Simulation summary

PbSi3O8 (P2/m)
functional: DFT (PBEsol)
computed direct gap E_g,dir: 1.246 eV

Cu2S (Pn-3m)
functional: r2SCAN0
computed direct gap E_g,dir: 3.604 eV
experiment: Cu2S (monoclinic low chalcocite, P21/c): smallest direct gap 1.47 eV (nanostructure, film, UV-visible reflectance)